Computed values

ZnHg2CdTe4 [P-4m2]; PBEsol+D3; atomic volume 31.5 Å³/atom
Li3Cs3P2 [R-3m]; SCAN+rVV10; atomic volume 31.4 Å³/atom
hcp Au, +0.5% uniaxial strain along [11-20]; HSE06; atomic volume 17.6 Å³/atom; vs expt.: unstrained Au (P63/mmc): volume 17.77 Å³/atom (diffraction)
Al4In2P5Sb [P3m1]; PET-OMAD-S (machine-learned potential); atomic volume 23.3 Å³/atom